| Compound | Symmetry | System | Functional | Remark | Atomic volume [Å3/atom] | measured |
|---|---|---|---|---|---|---|
| cubic niobium monophosphide | Fm-3m | - | PBE | - | 16.3 | - |
| tetragonal ordered Hf0.5Zr0.25Ti0.25O2 | I-42m | - | PBEsol | - | 10.8 | - |
| orthorhombic YSc2N3 | Immm | - | SevenNet-0 (machine-learned potential) | - | 12.6 | - |
| KBiHf2O6 | Amm2 | - | PBEsol | - | 13.9 | - |
| orthorhombic CoPtB2 | Pmn21 | - | PBEsol | - | 9.3 | - |
| tetragonal ordered SnS0.5Se0.5 | P4/mmm | - | PBEsol | - | 25.0 | - |
| Cd2ZnS2Se | I-4m2 | - | PET-OMat-S (machine-learned potential) | - | 25.2 | - |
| tetragonal NbYMg4O8 | I-4 | - | PBE | - | 14.5 | - |
| orthorhombic Cd2SbTaAs4 | Pmm2 | - | r2SCAN | - | 28.3 | - |
| Na2GeO3 | Cmc21 | at 10 GPa | AM05 | - | 12.3 | Na2GeO3 (Cmc21) at ambient pressure: volume 13.83 Å³/atom (diffraction) |
| theta-tantalum mononitride | P-6m2 | +1.5% biaxial strain in the (0001) plane | SevenNet-0 (machine-learned potential) | - | 11.2 | unstrained TaN (P-6m2): volume 10.78 Å³/atom (diffraction) |
| orthorhombic Pb2Ga2ZrLa | Amm2 | - | PET-OMat-S (machine-learned potential) | - | 25.8 | - |
| hexagonal Be3InPBi2 | P-6m2 | - | MACE-MPA-0 (machine-learned potential) | doubtful: it relaxed to a cell whose proportions differ from the given one's by over 8% | 21.5 | - |
| MgZn7O8 | P3m1 | - | PBE | - | 12.4 | - |
| trigonal SnW3SSe7 | P3m1 | -1.6% biaxial strain in the (0001) plane | PBE+D3(BJ) | - | 20.0 | - |
| rhombohedral TaZrSiN | R3m | - | MACE-MPA-0 (machine-learned potential) | - | 14.7 | - |
| tetragonal AlCuCoTi | P4mm | +0.5% uniaxial strain along [100] | PET-OMAD-S (machine-learned potential) | - | 12.6 | - |
| hexagonal Na6NP | P-6m2 | - | PET-MAD-S 1.6 (machine-learned potential) | - | 19.6 | - |
| orthorhombic ordered CdSe0.5S0.5 | Pmn21 | +0.5% biaxial strain in the (001) plane | Stillinger-Weber (force field) | - | 26.4 | - |
| tetragonal TiAlPbLaO6 | P4/nmm | - | PBEsol | - | 11.4 | - |
| HgSnN2 | R3m | +1.2% uniaxial strain along [11-20] | PBEsol | - | 16.3 | - |
| cubic VSrO3 | Pm-3m | spins ferromagnetic | r2SCAN | doubtful | 11.4 | VSrO3 (Pm-3m): volume 11.33 Å³/atom (diffraction) |
| osbornite (titanium mononitride) | - | +1.5% uniaxial strain along [001] | r2SCAN | - | 9.6 | unstrained TiN (Fm-3m): volume 9.49 Å³/atom (diffraction) |
| orthorhombic WNbTa2O8 | Imm2 | -0.8% biaxial strain in the (001) plane | PBEsol | - | 11.4 | - |